Simulation summary

With MACE-MPA-0 (machine-learned potential), we obtain for Y₄AlN₅ in #166 a c44 of 95.85 GPa, a Poisson's ratio from the Hill-averaged bulk and shear moduli of 0.280, a longitudinal acoustic velocity (polycrystalline average) of 7.105 km s⁻¹, a speed of sound (shear waves, polycrystal) of 3.926 km s⁻¹ and a Debye temperature from elastic constants of 547.0 K.
With SevenNet-0 (machine-learned potential), we obtain for Mg₂HgSeTe₂ in #156 a c44 of 11.28 GPa, a Poisson's ratio from the Hill-averaged bulk and shear moduli of 0.351, a longitudinal acoustic velocity (polycrystalline average) of 3.233 km s⁻¹, a speed of sound (shear waves, polycrystal) of 1.550 km s⁻¹ and a Debye temperature from elastic constants of 162.2 K.
Calculations on Pd in #225 with PW91 yield a c44 of 62.47 GPa, a Poisson's ratio from the Hill-averaged bulk and shear moduli of 0.386, a longitudinal acoustic velocity (polycrystalline average) of 4.420 km s⁻¹, a speed of sound (shear waves, polycrystal) of 1.904 km s⁻¹ and a Debye temperature from elastic constants of 257.7 K. Experiment gives Pd (Fm-3m) a C44 of 71.2 GPa (0 K, adiabatic), a Poisson's ratio of 0.39 (polycrystal, 295 K), a longitudinal speed of sound of 4.68 km/s, a transverse speed of sound of 1900 m/s (fcc) and a Debye temperature of 273 K (bulk value, not surface).
Calculations on body-centered cubic Mo with GGA-PBE yield a c44 of 102.8 GPa, a Poisson's ratio from the Hill-averaged bulk and shear moduli of 0.299, a longitudinal acoustic velocity (polycrystalline average) of 6.455 km s⁻¹, a speed of sound (shear waves, polycrystal) of 3.457 km s⁻¹ and a Debye temperature from elastic constants of 458.4 K. In the lab, it shows a C44 of 110 GPa (bcc), a Poisson's ratio of 0.31 (polycrystal, arc-cast), a longitudinal speed of sound of 6475 m/s (293 K), a transverse speed of sound of 3.41 km/s (bcc, at 2.25 MHz) and a Debye temperature of 460 K (bcc).
With r²SCAN, we obtain for In₂GaSbAs₂ in #156 a c44 of 26.29 GPa, a Poisson's ratio from the Hill-averaged bulk and shear moduli of 0.275, a HV (empirical estimate) of 4.378 GPa, a longitudinal acoustic velocity (polycrystalline average) of 4.118 km s⁻¹, a speed of sound (shear waves, polycrystal) of 2.295 km s⁻¹ and a Debye temperature from elastic constants of 248.5 K.
Calculations on Ru₃Co₂Ni in #123 with SevenNet-l3i5 (machine-learned potential) yield a c44 of 151.0 GPa.
Calculations on VTaO₄ in #166 with PET-OMat-S+D3(BJ) (machine-learned potential) yield a c44 of 158.1 GPa, a Poisson's ratio from the Hill-averaged bulk and shear moduli of 0.295, a longitudinal acoustic velocity (polycrystalline average) of 7.072 km s⁻¹, a speed of sound (shear waves, polycrystal) of 3.811 km s⁻¹ and a Debye temperature from elastic constants of 589.0 K.
With PET-OMat-S (machine-learned potential), we obtain for Ge₃Hf₃N₈ in #174 a c44 of 25.67 GPa, a Poisson's ratio from the Hill-averaged bulk and shear moduli of 0.385, a longitudinal acoustic velocity (polycrystalline average) of 5.218 km s⁻¹, a speed of sound (shear waves, polycrystal) of 2.255 km s⁻¹ and a Debye temperature from elastic constants of 308.1 K.
Calculations on LiMg₂Zn in #225 with GGA-PBE yield a c44 of 48.99 GPa, a Poisson's ratio from the Hill-averaged bulk and shear moduli of 0.196, a longitudinal acoustic velocity (polycrystalline average) of 5.469 km s⁻¹, a speed of sound (shear waves, polycrystal) of 3.364 km s⁻¹ and a Debye temperature from elastic constants of 420.4 K.
Calculations on NaAgLu₂O₄ in #119 with MACE-MPA-0 (machine-learned potential) yield a c44 of 50.60 GPa.
Calculations on Li₂TaNbS₆ in #146 with MACE-MPA-0 (machine-learned potential) yield a c44 of 13.96 GPa, a Poisson's ratio from the Hill-averaged bulk and shear moduli of 0.258, a longitudinal acoustic velocity (polycrystalline average) of 3.863 km s⁻¹, a speed of sound (shear waves, polycrystal) of 2.208 km s⁻¹ and a Debye temperature from elastic constants of 269.0 K.
Calculations on NbMoN2 in P-3m1 with MACE-MPA-0 (machine-learned potential) yield a c44 of 151.2 GPa, a Poisson's ratio from the Hill-averaged bulk and shear moduli of 0.301, a longitudinal acoustic velocity (polycrystalline average) of 8.482 km s⁻¹, a speed of sound (shear waves, polycrystal) of 4.526 km s⁻¹ and a Debye temperature from elastic constants of 688.3 K.
Calculations on Cd6S3Se2Te in P3m1 with Stillinger-Weber (force field) yield a c44 of 30.18 GPa, a Poisson's ratio from the Hill-averaged bulk and shear moduli of 0.255, a longitudinal acoustic velocity (polycrystalline average) of 4.260 km s⁻¹, a speed of sound (shear waves, polycrystal) of 2.444 km s⁻¹ and a Debye temperature from elastic constants of 268.9 K.
Calculations on RuNiAl₃ in #107 with SevenNet-l3i5 (machine-learned potential) yield a c44 of 45.27 GPa, a Poisson's ratio from the Hill-averaged bulk and shear moduli of 0.368, a longitudinal acoustic velocity (polycrystalline average) of 5.758 km s⁻¹, a speed of sound (shear waves, polycrystal) of 2.628 km s⁻¹ and a Debye temperature from elastic constants of 371.5 K.
With GGA-PBEsol, we obtain for Cu in #225 a c44 of 91.62 GPa, a Poisson's ratio from the Hill-averaged bulk and shear moduli of 0.340, a longitudinal acoustic velocity (polycrystalline average) of 5.109 km s⁻¹, a speed of sound (shear waves, polycrystal) of 2.513 km s⁻¹ and a Debye temperature from elastic constants of 373.5 K. Measurements on it find a C44 of 75.4 GPa (fcc), a Poisson's ratio of 0.34 (fcc, 298 K), a longitudinal speed of sound of 4560 m/s, a transverse speed of sound of 2.3 km/s (rolled) and a Debye temperature of 343 K (compiled low-temperature limit).
Calculations on Al₂SeS in #160 with PET-OMAD-S+D3(BJ) (machine-learned potential) yield a c44 of 14.82 GPa.
Calculations on Al₂InGaO₆ in #146 with MACE-MPA-0+D3(BJ) (machine-learned potential) yield a c44 of 93.72 GPa, a Poisson's ratio from the Hill-averaged bulk and shear moduli of 0.290, a longitudinal acoustic velocity (polycrystalline average) of 7.787 km s⁻¹, a speed of sound (shear waves, polycrystal) of 4.234 km s⁻¹ and a Debye temperature from elastic constants of 655.6 K.
With MACE-MPA-0 (machine-learned potential), we obtain for RuNiAl2 in P4/mmm a c44 of 130.8 GPa, a Poisson's ratio from the Hill-averaged bulk and shear moduli of 0.261, a longitudinal acoustic velocity (polycrystalline average) of 6.974 km s⁻¹, a speed of sound (shear waves, polycrystal) of 3.969 km s⁻¹ and a Debye temperature from elastic constants of 561.2 K.
With SevenNet-l3i5 (machine-learned potential), we obtain for PtPdSi in P-62m a c44 of 40.72 GPa.
With PET-OMat-S (machine-learned potential), we obtain for MoCoCuAl6 in I4mm a c44 of 46.31 GPa.
Calculations on InSc4N5 in I4/m with PET-MAD-S 1.6 (machine-learned potential) yield a c44 of 155.7 GPa.
With rigid-ion Morse (force field), we obtain for Ca₂TiSiO₆ in #123 a c44 of 150.1 GPa, a Poisson's ratio from the Hill-averaged bulk and shear moduli of 0.264, a longitudinal acoustic velocity (polycrystalline average) of 9.353 km s⁻¹, a speed of sound (shear waves, polycrystal) of 5.298 km s⁻¹ and a Debye temperature from elastic constants of 800.1 K.
Calculations on CePrH₄ in #166 with PET-OMat-S (machine-learned potential) yield a c44 of 29.07 GPa.
With GGA-PBE, we obtain for Ge₂SSe in #166 a c44 of 62.97 GPa, a Poisson's ratio from the Hill-averaged bulk and shear moduli of 0.194, a longitudinal acoustic velocity (polycrystalline average) of 5.002 km s⁻¹, a speed of sound (shear waves, polycrystal) of 3.082 km s⁻¹ and a Debye temperature from elastic constants of 364.3 K.